Simulation summary

1. Ba2CuZn (space group #38): r2SCAN volume per atom 34 Å3/atom
2. tetragonal GeS2 (space group I-42d): PBEsol volume per atom 23 Å3/atom [observed: volume 22.88 Å³/atom (diffraction)]